Experiment gives LaNbO4 (monoclinic fergusonite, C2/c) at ambient pressure a band gap of 4.35 eV (powder, UV-vis diffuse reflectance).
Task: estimate the PBE result for fergusonite LaNbO₄ (C2/c) (at 4 GPa).
Answer: computed band gap 3.86 eV

Q: What does PBE give for ordered CdTe₀.₂₅Se₀.₇₅ (P4̄3m)?
A: The energy of mixing from CdTe and CdSe in the F-43m structure is 10.85 meV/atom.

Task: estimate the PBEsol result for ordered Ta₀.₅Nb₀.₅C (P3̄m1).
Answer: density of states within about 0.2 eV of the Fermi level 0.457 states/eV per atom, mean Fermi velocity 4.232 10⁵ m/s, shear modulus (Hill average) 168.6 GPa, Young's modulus (Hill average) 426.4 GPa, elastic constant C11 517.4 GPa and elastic constant C12 142.9 GPa

In the lab, BP (F-43m) shows a smallest direct gap of 4.25 eV (film, photo- and electroreflectance).
Q: What does GW (G0W0@PBE) give for zinc-blende BP (F4̄3m) (uniaxial ε_[111] = +1.5%, ε⊥ = 0)?
A: The computed smallest direct gap is 4.087 eV.

Task: estimate the PET-OMat-S+D3(BJ) (machine-learned potential) result for Ga2AlBN4 (P-42m).
Answer: bulk modulus 219 GPa

Experiment gives CaSi2 (P-3m1) a volume of 22.25 Å³/atom (diffraction).
Task: estimate the PBE+D3(BJ) result for CaSi2 (I4/mmm).
Answer: volume 22.0 Å³/atom

Experiment gives unstrained SiC (3C, F-43m) a band gap of 2.2 eV (298 K).
Q: What does GW (G0W0@PBE) give for 3C-SiC (F4̄3m) (uniaxial ε_[001] = +2%, ε⊥ = 0)?
A: The computed band gap is 2.12 eV.

Experiment gives CaMg2Bi2 (P-3m1) a volume of 29.76 Å³/atom (diffraction).
Task: estimate the PBEsol result for CaMg₂Bi₂ intermetallic (P3̄m1).
Answer: volume 29.5 Å³/atom

Q: What does PBEsol give for Ti2Pt2GeSi (P-4m2) (remark: doubtful)?
A: The electron effective mass is 0.55 m_e.

Task: estimate the PBEsol result for the potassium lutetium sulfide KLuS₂ (R3̄m).
Answer: electron effective mass 0.50 m_e

Measurements on Ta (Im-3m) find a = 3.304 Å and a density of 16600 kg/m³, or 16.6 g/cm³ (at STP).
Q: What does PBEsol give for Ta (Im3̄m)?
A: The lattice constant a is 3.281 Å, the density is 17.02 g/cm³, the mean distance to the nearest neighbour is 2.841 Å and the mean distance from Ta to its 8 nearest neighbours is 2.841 Å.

Experiment gives TiSi2 (Fddd) a volume of 14.14 Å³/atom (diffraction).
Task: estimate the PET-OMAD-S (machine-learned potential) result for C49 TiSi₂ (Cmcm).
Answer: volume 13.9 Å³/atom

In the lab, CdF2 (Fm-3m) shows a volume of 13.03 Å³/atom (diffraction).
Task: estimate the PBE result for the cadmium fluoride CdF₂ (P4₂/mnm).
Answer: volume 15.9 Å³/atom

Q: What does PBE give for hexagonal ZnS (uniaxial ε_[0001] = +2.4%, ε⊥ = 0)?
A: The energy relative to the unstrained cell is 4.653 meV/atom and the uniaxial stress, positive in tension is 3.126 GPa.

Q: What does GW (G0W0@PBE) give for antiperovskite Na₃OCl (biaxially strained by +1.5% in the (001) plane, cell otherwise fixed)?
A: The computed band gap is 4.01 eV.

Task: estimate the PET-OMat-S (machine-learned potential) result for NiAgRh₂ intermetallic (I4/mmm).
Answer: bulk modulus 173 GPa

Experiment gives LuPt3 (Pm-3m) a volume of 16.33 Å³/atom (diffraction).
Q: What does PET-OMAD-S (machine-learned potential) give for L12 LuPt3 (Pm-3m)?
A: The volume is 16.4 Å³/atom.

Q: What does LDA give for ordered Si₀.₅Sn₀.₅ (P6̄m2) (-0.8% (0001) biaxial strain)?
A: The volume is 25.8 Å³/atom.

Q: What does r2SCAN+D3(BJ) give for LiBGeSe₄ (I4̄)?
A: The electron effective mass is 0.71 m_e.

Task: estimate the PBE result for CsCl-type IrGa.
Answer: bulk modulus 218 GPa

Q: What does r2SCAN give for ordered MoAs₀.₅P₀.₅ (P6̄m2)?
A: The elastic constant C13 is 150.5 GPa, the elastic constant C33 is 457.5 GPa, the elastic constant C44 is 165.7 GPa, the Drude plasma energy (mean over directions) is 5.249 eV, the Drude plasma energy (in the basal plane) is 4.883 eV and the Drude plasma energy (along c) is 5.914 eV.

Q: What does PBE give for the aluminum hydride AlH₃ (R3̄c) (+1.5% (0001) biaxial strain)?
A: The energy relative to the unstrained cell is 0.308 meV/atom and the mean in-plane stress, positive in tension is 0.679 GPa.

Q: What does PET-OMAD-S (machine-learned potential) give for ordered Ga₀.₅Al₀.₅Sb (P4̄m2)?
A: The shear modulus (Hill average) is 27.56 GPa, the Young's modulus (Hill average) is 69.33 GPa, the elastic constant C11 is 89.86 GPa, the elastic constant C12 is 17.71 GPa, the elastic constant C13 is 35.46 GPa and the elastic constant C33 is 72.77 GPa.

Task: estimate the revPBE result for the titanium bromide TiBr₂ (Fm3̄m).
Answer: magnetic moment 0.67 μB/atom

Q: What does LDA give for the titanium zirconium niobium nitride TiZr₂NbN₄ (P6̄m2)?
A: The density of states within about 0.2 eV of the Fermi level is 0.400 states/eV per atom.

Q: What does PET-OMat-S (machine-learned potential) give for the titanium tantalum carbide TiTa₂C₃ (P3̄m1)?
A: The volume is 10.9 Å³/atom.

Q: What does PBE give for the gallium aluminum arsenide Ga₂AlAs₃ (I4̄m2) (uniaxial ε_[100] = +2.25%, ε⊥ = 0)?
A: The computed smallest direct gap is 0.676 eV.

When Li2ZnGe (F-43m) is measured, a = 6.114 Å (cubic, single crystal, 173 K, single-crystal X-ray diffraction). When Li2ZnGe (low-temperature β, Li2ZnSi type, P-3m1) is measured, the density is 3.77 g/cm³ (X-ray density, X-ray diffraction).
Task: estimate the PBEsol result for the lithium zinc germanide Li₂ZnGe (F4̄3m).
Answer: lattice constant a 6.074 Å, density 4.502 g/cm³ and mean distance to the nearest neighbour 2.630 Å

Task: estimate the PET-OMAD-S (machine-learned potential) result for the niobium ruthenium nickel silicide NbRuNiSi₂ (I4̄m2).
Answer: volume 13.7 Å³/atom

Task: estimate the PBEsol result for TiMoCo₆ intermetallic (P6̄m2).
Answer: volume 11.0 Å³/atom

Task: estimate the r2SCAN result for NiAs-type PdSb (+3% (0001) biaxial strain).
Answer: density of states within about 0.2 eV of the Fermi level 0.489 states/eV per atom, mean Fermi velocity 7.731 10⁵ m/s, Drude plasma energy (mean over directions) 6.731 eV, Drude plasma energy (in the basal plane) 6.865 eV, Drude plasma energy (along c) 6.455 eV and resistivity times mean free path, ρλ (mean over directions) 10.03 10⁻¹⁶ Ω m²

Task: estimate the PET-OMAD-S (machine-learned potential) result for the magnesium calcium oxide MgCaO₂ (R3̄m) (remark: without LO-TO splitting).
Answer: highest zone-center phonon 512 cm-1